compound, space group, lab value, method, volume per atom [Å³/atom]
C14H20MnN2O10, P-1, "volume = 9.37 Å³/atom (295 K, diffraction)", HSE06+D3(BJ), 9.1